Computed values

formula  space group  case  method  remark  result  experiment
K2Se4SnZn  I-42m  -  SevenNet-0 (machine-learned potential)  -  bulk modulus 18 GPa  -
La3Lu2O9Y  P3m1  -  HSE  -  volume 14.7 Å³ per atom  -
AlBa2O6W  Fm-3m  -  PET-MAD-S 1.6 (machine-learned potential)  without LO-TO splitting  highest zone-center phonon 794 cm⁻¹  -
BeCdGe2P4  I-4  -  PET-OMAD-S (machine-learned potential)  -  shear modulus (Hill average) 43.02 GPa; Young's modulus (Hill average) 109.3 GPa; elastic constant C11 118.7 GPa; elastic constant C12 60.12 GPa; elastic constant C13 59.26 GPa; elastic constant C33 120.5 GPa  -
AsH4Rb  C2  -  AFQMC  -  cohesive energy 2.171 eV/atom  -
ordered Si0.5Ge0.5S2  I-4  -  HSE  -  electron effective mass 1.06 electron masses  -
Mo2O6TiV  R3  -  r²SCAN  -  density of states within about 0.2 eV of the Fermi level 0.314 states/eV per atom  -
VRuCoNi  Pmmm  -  GGA-PBEsol  -  magnetic moment 0.15 μB per atom  -
Se  C2221  -1% uniaxial strain along [010]  rev-vdW-DF2  -  volume 28.2 Å³ per atom  unstrained Se (P21/c): volume 29.25 Å³/atom (150 K, diffraction)
NbSe4Te2W2  P3m1  -  rVV10  -  density of states within about 0.2 eV of the Fermi level 0.529 states/eV per atom  -
platinum  R-3m  +1% biaxial strain in the (0001) plane  r²SCAN  -  strain normal to the (0001) plane -1.221 %  -
AlGa2N3  F222  -  r2SCAN+D4  doubtful: it includes the strain energy of another functional's geometry  energy relative to the C2221 order 1.577 meV/atom  -